## rhombohedral gadolinium orthoaluminate (R-3c, rhombohedral)
PBE results
computed band gap: 3.00 eV
expt.: GdAlO3 (Pnma): optical gap = 7.08 eV (host exciton energy)

## MnP-type PdGe (Pnma), Si substituting for Ge, 25% Si
PBEsol results
density of states within about 0.4 eV of the Fermi level: 0.284 states/eV per atom

## hexagonal Ti₃Se₄ (P6₃/m, hexagonal)
PBE results
lattice constant a: 9.927 Å
lattice constant c: 3.568 Å

## wurtzite AlN (P63mc), (11-20) surface, 6.2 Å film
MACE-MPA-0 (machine-learned potential) results
surface energy: 2.11 J/m2

## beta-trisilicon tetranitride (P6₃/m, hexagonal)
PET-OMAD-S+D3(BJ) (machine-learned potential) results
formation energy: -1.33 eV/atom
expt.: formation enthalpy = -828 kJ/mol (powder, 298.15 K, fluorine combustion calorimetry)

## hexagonal Gd2O3 (P-3m1), (0001) surface, 5.8 Å film
r2SCAN results
ionization energy: 6.07 eV

## c-boron monoarsenide(110) surface, 6.7 Å thick film
PBEsol results
surface energy: 1.68 J/m2

## Ga2AlAs3 (Imm2)
MS2 results
remark: doubtful: it includes the strain energy of another functional's geometry
formation energy: -0.43 eV/atom